Computed values

[MACE-MPA-0 (machine-learned potential)] Ag3BrI2 (space group P-3m1): elastic constant C44 = 8.26 GPa, Poisson's ratio (Hill average) = 0.389, longitudinal speed of sound in a polycrystal = 2.697 km/s, transverse speed of sound in a polycrystal = 1.150 km/s, elastic Debye temperature = 127.7 K
[MACE-MPA-0 (machine-learned potential)] In2Al3As3Sb2 (space group R3m): elastic constant C44 = 17.80 GPa
[PET-OMat-S+D3(BJ) (machine-learned potential)] LuTaO4 (space group R-3m): elastic constant C44 = 154.0 GPa, Poisson's ratio (Hill average) = 0.290, longitudinal speed of sound in a polycrystal = 6.100 km/s, transverse speed of sound in a polycrystal = 3.318 km/s, elastic Debye temperature = 497.5 K
[PET-MAD-S 1.6 (machine-learned potential)] ScH2F (space group No. 123): elastic constant C44 = 15.66 GPa
[PBEsol] TiN (space group Fm-3m), on the lattice of ZrN: elastic constant C44 = 128.6 GPa, Poisson's ratio (Hill average) = 0.129, longitudinal speed of sound in a polycrystal = 6.843 km/s, transverse speed of sound in a polycrystal = 4.465 km/s, elastic Debye temperature = 640.2 K; vs expt.: unstrained TiN (B1, Fm-3m): Debye temperature 636 K (calorimetric, computed per mole of metal atoms, not per mole of all atoms, low-temperature specific heat); unstrained TiN (cubic, Fm-3m): Poisson's ratio 0.19
[MACE-MPA-0 (machine-learned potential)] Ga2PtFeLa (space group No. 119): elastic constant C44 = 30.11 GPa
[MACE-MPA-0 (machine-learned potential)] NbScN2Br2 (space group No. 187): elastic constant C44 = 4.21 GPa
[PBEsol] VYO3 (space group No. 221): elastic constant C44 = 46.70 GPa
[r²SCAN] antimony (Sb) (space group No. 221), P = 0.5 GPa: elastic constant C44 = 13.31 GPa
[MACE-MPA-0+D3(BJ) (machine-learned potential)] Ga2TeSe (space group No. 160): elastic constant C44 = 12.85 GPa, Poisson's ratio (Hill average) = 0.259
[Stillinger-Weber (force field)] Cd2ZnS2Se (space group P3m1): elastic constant C44 = 35.43 GPa
[PET-OMat-S+D3(BJ) (machine-learned potential)] PbTiBr6 (space group R3): elastic constant C44 = 6.51 GPa, Poisson's ratio (Hill average) = 0.290
[SevenNet-l3i5 (machine-learned potential)] TaSi7C4Ge4 (space group No. 156): elastic constant C44 = 5.55 GPa
[MACE-MPA-0 (machine-learned potential)] CrWVN3 (space group No. 156): elastic constant C44 = 107.3 GPa, Poisson's ratio (Hill average) = 0.309, longitudinal speed of sound in a polycrystal = 6.754 km/s, transverse speed of sound in a polycrystal = 3.550 km/s, elastic Debye temperature = 567.6 K
[MACE-MPA-0 (machine-learned potential)] La2RuAlO6 (space group P4/mmm): elastic constant C44 = 42.72 GPa
[PBEsol] AlIn2PSb2 (space group No. 119), in the unit cell of In2AlAsSb2: elastic constant C44 = 32.83 GPa, Poisson's ratio (Hill average) = 0.257, longitudinal speed of sound in a polycrystal = 4.057 km/s, transverse speed of sound in a polycrystal = 2.321 km/s, elastic Debye temperature = 245.4 K
[PET-MAD-S 1.6 (machine-learned potential)] Ga2CS (space group No. 166): elastic constant C44 = 59.31 GPa, Poisson's ratio (Hill average) = 0.263, longitudinal speed of sound in a polycrystal = 6.657 km/s, transverse speed of sound in a polycrystal = 3.776 km/s, elastic Debye temperature = 530.8 K
[vdW-DF-cx] LiMgPtSn (space group F-43m): elastic constant C44 = 69.85 GPa, Poisson's ratio (Hill average) = 0.293, longitudinal speed of sound in a polycrystal = 4.150 km/s, transverse speed of sound in a polycrystal = 2.245 km/s, elastic Debye temperature = 289.8 K
[PET-OMat-S (machine-learned potential)] Fe3RuC4 (space group No. 146): elastic constant C44 = 100.6 GPa, Poisson's ratio (Hill average) = 0.257, longitudinal speed of sound in a polycrystal = 6.925 km/s, transverse speed of sound in a polycrystal = 3.959 km/s, elastic Debye temperature = 632.5 K
[SevenNet-l3i5 (machine-learned potential)] Zn4GeSiO8 (space group No. 82): elastic constant C44 = 60.32 GPa, Poisson's ratio (Hill average) = 0.350, longitudinal speed of sound in a polycrystal = 6.163 km/s, transverse speed of sound in a polycrystal = 2.961 km/s, elastic Debye temperature = 430.5 K
[PBE] chromium (Cr) (space group No. 229) (remark: doubtful): elastic constant C44 = 100.5 GPa, Poisson's ratio (Hill average) = 0.291, longitudinal speed of sound in a polycrystal = 7.557 km/s, transverse speed of sound in a polycrystal = 4.100 km/s, elastic Debye temperature = 602.6 K; vs expt.: C44 99 GPa (bcc, 298 K), Poisson's ratio 0.21 (polycrystal, 295 K), longitudinal speed of sound 6.65 km/s (isotropic), transverse speed of sound 3980 m/s (A2 (bcc), 323 K), Debye temperature 630 K (bcc)
[PET-OMAD-S (machine-learned potential)] zinc germanium nitride (ZnGeN2) (space group No. 187): elastic constant C44 = 109.2 GPa
[PET-OMAD-S (machine-learned potential)] Nb2Si4C3Ge3 (space group P3m1): elastic constant C44 = 30.74 GPa, Poisson's ratio (Hill average) = 0.351, longitudinal speed of sound in a polycrystal = 5.936 km/s, transverse speed of sound in a polycrystal = 2.846 km/s, elastic Debye temperature = 375.1 K
[RPBE] Ru (space group Fm-3m): elastic constant C44 = 237.1 GPa, Poisson's ratio (Hill average) = 0.240, longitudinal speed of sound in a polycrystal = 6.652 km/s, transverse speed of sound in a polycrystal = 3.892 km/s, elastic Debye temperature = 533.2 K; vs expt.: Ru (hcp, P63/mmc): Poisson's ratio 0.25 (298 K, annealed), longitudinal speed of sound 6530 m/s, or 6.53 km/s (293 K), transverse speed of sound 3740 m/s; Ru (hexagonal, P63/mmc): Debye temperature 600 K (approximate)
[EAM (force field)] Ni2PtFe4 (space group No. 166): elastic constant C44 = 56.35 GPa
[Stillinger-Weber (force field)] HgZnSe2 (space group P3m1), P3m1 order with 38% unlike pairs: elastic constant C44 = 17.81 GPa, highest zone-centre vibration of the computed cell = 321.1 cm⁻¹, energy relative to the P3m1 order with 25% unlike pairs = 0.001 meV/atom, Poisson's ratio (Hill average) = 0.330, longitudinal speed of sound in a polycrystal = 3.583 km/s, transverse speed of sound in a polycrystal = 1.807 km/s
[GFN1-xTB (tight binding)] SnGe (space group No. 156): elastic constant C44 = 15.30 GPa, Poisson's ratio (Hill average) = 0.404, Vickers hardness (empirical estimate) = 1.823 GPa, longitudinal speed of sound in a polycrystal = 3.665 km/s, transverse speed of sound in a polycrystal = 1.471 km/s, elastic Debye temperature = 162.4 K
[PBEsol] hexagonal-diamond germanium: elastic constant C44 = 37.07 GPa, Poisson's ratio (Hill average) = 0.218, Vickers hardness (empirical estimate) = 6.969 GPa, longitudinal speed of sound in a polycrystal = 4.937 km/s, transverse speed of sound in a polycrystal = 2.964 km/s, elastic Debye temperature = 343.5 K; vs expt.: Ge (Fd-3m): longitudinal speed of sound 5400 m/s (low frequency), transverse speed of sound 3.1 km/s (293 K), Debye temperature 360 K (approximate value); Ge (diamond cubic, Fd-3m): Poisson's ratio 0.278 (125 to 375 K); Ge (diamond, Fd-3m): Knoop hardness 800 kgf/mm² (298 K)
[PBEsol] Sn2Si (space group No. 156) (remark: doubtful): elastic constant C44 = 26.19 GPa, Poisson's ratio (Hill average) = 0.341, Vickers hardness (empirical estimate) = 2.572 GPa, longitudinal speed of sound in a polycrystal = 3.847 km/s, transverse speed of sound in a polycrystal = 1.888 km/s, elastic Debye temperature = 201.5 K
[MACE-MPA-0+D3(BJ) (machine-learned potential)] δ-GaSe (space group P63mc): elastic constant C44 = 13.59 GPa
[PBEsol] HgCdTe2 (space group No. 156): elastic constant C44 = 11.27 GPa, Poisson's ratio (Hill average) = 0.354, longitudinal speed of sound in a polycrystal = 2.941 km/s, transverse speed of sound in a polycrystal = 1.399 km/s, elastic Debye temperature = 143.9 K
[r²SCAN] ZnLa (space group No. 221): elastic constant C44 = 35.67 GPa, Poisson's ratio (Hill average) = 0.272, longitudinal speed of sound in a polycrystal = 3.636 km/s, transverse speed of sound in a polycrystal = 2.034 km/s, elastic Debye temperature = 226.2 K